Formula; Symmetry; System; Functional; Remark; Result; lab value
AlMnSm3S7; P63, hexagonal; -; Boltzmann equation in r²SCAN; -; "relative coherence contribution to the lattice thermal conductivity at 300 K (BTE, r2SCAN) 12.35 %; average frequency-normalised phonon broadening at 300 K at the r2SCAN level 2.4 %"; -
4H-silver; -; -; anisotropic Eliashberg theory in r²SCAN; -; anisotropic Eliashberg Tc with the r2SCAN functional (incl. SOC correction, if any) 0.0 K; -
ZrCu2Cs2S4; C222, orthorhombic; -; r²SCAN+rVV10; -; "shear elastic modulus 23 GPa; tensile modulus 57 GPa"; -
InRb2Ge4As7; Cm, monoclinic; -; Boltzmann equation in the hybrid HSE06; k-mesh untested; orientation-averaged phonon thermal conductivity at 300 K calculated with the HSE06 hybrid functional 1.26 W/m·K; -
(021)-oriented AlYC surface; Cmcm, orthorhombic; -; r²SCAN+rVV10; -; electron work function 2.96 eV; -
W3Zr3N; Fd-3m, cubic; -; r²SCAN; -; mean atomic volume 16.9 A^3/atom; -
InCu4Mg; F-43m, cubic; -; r²SCAN; -; "density 7.66 g/cm^3; ΔE vs. competing phases -22 meV/atom; atomisation energy per atom 3.40 eV atom⁻¹; total DOS at the Fermi energy 0.43 per eV per atom"; -
Ti2Hf2C3; R-3m, rhombohedral; -; anisotropic Eliashberg theory in PBEsol; -; anisotropic Eliashberg Tc 0.0 K; -
InY2Se; P63/mmc, hexagonal; -; r²SCAN; -; "density 5.74 g/cm^3; ΔE vs. competing phases 65 meV/atom; atomisation energy per atom 4.56 eV atom⁻¹; total DOS at the Fermi energy 0.60 per eV per atom"; -
MoZrN; P4/nmm, tetragonal; -; r²SCAN; -; room-temperature resistivity 19.2 μΩ-cm; -
Mn5B3; I4/mcm, tetragonal; -; r²SCAN, from the optical spectrum; -; Drude plasma frequency 2.90 eV; -
Mn3Al4; Immm; (001) surface; r²SCAN; -; surface energy per unit area 1.26 J/m²; -
beta′-molybdenum trioxide; -; -; r²SCAN; -; "density 4.46 g/cm^3; ΔE vs. competing phases -33 meV/atom; atomisation energy per atom 5.61 eV atom⁻¹"; "MoO3 (Pnma): density 4.69 g/cm³ (298 K); MoO3 (rhombic, Pnma): cohesive energy 5.5367 eV per atom (0 K)"
mercury(II) molybdate (HgMoO4); C2/c, monoclinic; -; Meep, on r²SCAN with the gap of HSE06; -; metalens zone efficiency at 532 nm 48.5 %; -
ZnLu2Se4; Fd-3m, cubic; -; r²SCAN; -; "density 6.76 g/cm^3; ΔE vs. competing phases 30 meV/atom; atomisation energy per atom 4.60 eV atom⁻¹"; -
NiCu2O3; Pmmn, orthorhombic; double counting: following, kelvin: 600; r²SCAN+DMFT at 600 K, paramagnetic; -; "gap in the paramagnetic DMFT spectral function 2.7 eV; maximum persistent local magnetic moment along one axis in the paramagnetic state (DMFT) 1.86 Bohr magnetons; largest instantaneous local magnetic moment along one axis from DMFT 1.89 Bohr magnetons"; -
Ta4Ba3O12; Im-3m, cubic; -; r²SCAN; -; "shear elastic modulus 121 GPa; tensile modulus 302 GPa"; -
GeSiSe3; C2/m, monoclinic; -; HSE06, with r²SCAN's spin-orbit correction; -; computed photodiode Eg 1.54 eV; -
hafnium diarsenide (HfAs2); Pnma, orthorhombic; -; r²SCAN; -; compression modulus 122 GPa; -
NiScGe; Pnma, orthorhombic; -; r²SCAN; -; "intrinsic London penetration depth from r²SCAN, with any correction for spin-orbit coupling 65 nm; r2SCAN superconducting coherence length in the clean limit, including any spin-orbit correction 2696 nm; product λ⟨ω²⟩ of EPC constant and mean square phonon frequency in r2SCAN, with any SOC correction 143 meV²; ω_log (r2SCAN, with any SOC correction) 17.1 meV"; -
K2NiP2; Cmcm; -; Kwant, on bands from HSE06 with spin-orbit coupling; or less; tunnelling current at a reverse bias of 0.3 V -6 log₁₀ of A/cm²; -
IrV3O9; C2/c; -; r²SCAN+U; -; "density 4.07 g/cm^3; ΔE vs. competing phases 17 meV/atom"; -
ScBi2Se4Cl; C2/m, monoclinic; -; derived from AMSET without the carriers' screening of phonons (r²SCAN's bands fitted to HSE06's, with spin-orbit coupling), and from the phonons' Boltzmann equation (r²SCAN+rVV10); -; maximum n-type thermoelectric figure of merit at 300 K using the computed κL 0.0484; -
(100)-oriented orthorhombic CoLa2O4 surface; -; -; r²SCAN; may be polar; surface energy per unit area 1.69 J/m²; -
Mn4Zr3Si4; Immm, orthorhombic; -; r²SCAN; -; formation enthalpy -0.67 eV atom⁻¹; -
MgIr2; P63/mmc; (10-10) surface; PBEsol; -; surface energy per unit area 2.06 J/m²; -
paraelectric lithium tantalate; -; -; B3LYP; -; computed bandgap energy 5.05 eV; LiTaO3 (R3c): band gap 4.7 eV
Nb2O13S4; Pc, monoclinic; -; r²SCAN; -; total magnetic moment per atom 0.00 μB/atom; -
Ga4Sb3P; P-43m, cubic; -; r²SCAN+rVV10; -; "shear elastic modulus 39 GPa; tensile modulus 96 GPa"; -
CrNaP2S6; P21/c, monoclinic; -; HSE06; -; computed minimum direct energy gap 2.86 eV; -
Zn2Cd2SeS3; C2, monoclinic; -; r²SCAN+rVV10; -; "density 4.84 g/cm^3; ΔE vs. competing phases 20 meV/atom; atomisation energy per atom 3.09 eV atom⁻¹"; -
columbite-type zinc metavanadate; -; -; r²SCAN+U; -; computed bandgap energy 2.48 eV; ZnV2O6 (C2/m): band gap 2.09 eV (powder, diffuse reflectance)